1. monoclinic Ba2CaB2S6 (C2/m): r2SCAN ΔH_f -1.63 eV/atom
2. cubic ScAu2Zn (Fm-3m), Nb incorporated on the Sc sublattice, with 12.5% niobium: HSE06 DOS near E_F (about ±0.4 eV) 0.384 states/eV per atom
3. MnFe2Pd3Ni3 (R32): r2SCAN+rVV10 DOS near E_F (about ±0.4 eV) 0.658 states/eV per atom, spin polarization around the Fermi energy -57.35 %, largest local spin magnetic moment μ_spin 3.919 μB
4. hexagonal Co3Si (P63/mmc), Mg incorporated on the Co sublattice, substitution level 1/18: LDA DOS near E_F (about ±0.4 eV) 1.361 states/eV per atom
5. tetragonal Cd2Hg2SeTe3 (P-4m2), Ga incorporated on the Hg sublattice, substitution level 1/8: PBEsol+D3(BJ) (remark: doubtful: it includes the strain energy of another functional's geometry) substitutional energy 0.14 eV
6. HfV3O8 (Cm), neutral V vacancy (site 1 of 3), 36-atom cell: r2SCAN maximum atomic displacement in the host lattice 0.382 angstrom
7. orthorhombic Ag3PS4 (Pmn21): HSE06 calculated largest energy gap near the Fermi level 2.250 eV, calculated electronic gap between occupied and empty levels 2.250 eV; vs experiment: band gap 2.43 eV (powder, diffuse reflectance)
8. monoclinic TaSi2C3 (Cm), Sc incorporated on the Ta sublattice (site 2 of 2), substitution level 1/6: LDA (remark: doubtful: it includes the strain energy of another functional's geometry) substitutional energy -1.11 eV